Compound; Space group; Case; Theory; Remark; Maximum zone-center phonon frequency (no LO-TO splitting) [cm^-1]; experimental value
wurtzite BN; -; -; DFT (PBEsol); without LO-TO splitting; 1116; BN (hexagonal layered (h-BN), P63/mmc): highest zone-centre phonon 1365 cm⁻¹ (powder, Raman spectroscopy)
Cu2InGa; P4/mmm; at the lattice parameters of Ir2InGa; MACE-MPA-0 (machine-learned potential); without LO-TO splitting; 148; -
Hf2SiO; P6_3/mmc; +0.5% (0001) biaxial strain; HSE06 hybrid DFT; without LO-TO splitting; 460; -
SrLaPd2P2; P-3m1; -; r2SCAN meta-GGA; without LO-TO splitting; 284; -